Simulation summary

PBEsol gives NiYP2 (I-4m2, No. 119) a lowest optical phonon at the zone centre (negative if imaginary) of 170.2 cm⁻¹, a resistivity from phonons at 300 K (in the basal plane) of 20.03 μΩ cm, a resistivity from phonons at 300 K (along c) of 19.65 μΩ cm, an electron-phonon coupling constant λ of 0.371 and an electrons' mean free path at 300 K of 8.453 nm.
HSE06+D3(BJ) gives SnTe2 (R-3m, No. 166) a volume of 29.3 Å³/atom.
r²SCAN gives LuCaS2 (P6_3/mmc, No. 194) a density of states within about 0.2 eV of the Fermi level of 0.331 states/eV per atom.
r2SCAN+D3(BJ)-ATM predicts that BaAl2SiSe6 (P1) has a mean electron effective mass of 0.43 m_e.
PET-MAD-S 1.6+D3(BJ) (machine-learned potential) gives InCd2LiTe3Se (Cm, No. 8) a volume of 31.6 Å³/atom.
HSE06 predicts that Al2Sc6CN (Fm-3m, No. 225) (-1.2% uniaxial strain along [111]) has a theoretical band gap of 0.00 eV.
HSE06 predicts that L12 Ni3Pt (+2% biaxial strain in the (110) plane, other dimensions held) (remark: doubtful: the cells may be in different spin or electronic states, so their differences needn't come from the stated change) has a net magnetic moment of 0.86 μB/atom. Experiment gives unstrained Ni3Pt (Cu3Au type (L1_2), ordered, Pm-3m) a saturation moment per atom of 0.38 μB (annealed, ordered; extrapolated to 0 K).
r2SCAN+SOC gives Sn3CdS4 (P4/mmm, No. 123) (on the lattice of CdSn3Se4) a theoretical band gap of 0.00 eV.
PBEsol predicts that SnMgBeSiP4 (I-4, No. 82) has an elastic Debye temperature of 428.3 K.
PBEsol predicts that alpha-ZrSi (Pnma) has an electron-phonon coupling constant λ of 0.147 and an electrons' mean free path at 300 K of 16.39 nm.
PBEsol+SOC predicts that CoPtF6 (R-3) has a largest spin moment on one atom of 2.646 μB and a largest orbital moment on one atom, in size of 0.124 μB.
r²SCAN gives La2PSb (P4/mmm, No. 123) a density of states within about 0.2 eV of the Fermi level of 0.055 states/eV per atom.
GFN1-xTB (tight binding) gives AlGa2P2As (Cm, No. 8) a lowest optical phonon at the zone centre (negative if imaginary) of 56.06 cm⁻¹.
LDA gives SnHf2S3Se3 (R3, No. 146) a volume of 22.8 Å³/atom.
optB86b-vdW predicts that ZnHg2Cd2Se5 (R3m, No. 160) (remark: doubtful: it includes the strain energy of another functional's geometry) has a formation energy of -0.39 eV/atom.
SevenNet-0 (machine-learned potential) gives LiAs3O8 (C2/m) a volume of 12.8 Å³/atom.
HSE06 gives Pd2InAu2Sb (P-4m2, No. 115) a volume of 20.8 Å³/atom.
r²SCAN gives LaCr2SiGeC (P4mm) a net magnetic moment of 0.58 μB/atom.
PBEsol gives AgLu2La (P4mm, No. 99) a density of states within about 0.4 eV of the Fermi level of 1.304 states/eV per atom and a highest zone-centre vibration of the computed cell of 114.7 cm⁻¹.
HSE06 predicts that Tl3Ce3Se2STe3 (Cm, No. 8) (remark: doubtful) has a mean electron effective mass of 1.03 m_e.
PBEsol predicts that V2ZnO6 (Amm2, No. 38) has a volume of 14.8 Å³/atom. Experimentally, V2ZnO6 (C2) has a volume of 11.07 Å³/atom (diffraction).
r2SCAN+SOC predicts that BaPAs (P21/m) has a formation energy of -0.90 eV/atom.
r2SCAN0 predicts that AlGaSbBi (I2_12_12_1, No. 24) has a theoretical band gap of 1.32 eV.
r2SCAN+SOC predicts that PdCuAs (P4/nmm, No. 129) has a formation energy of -0.14 eV/atom.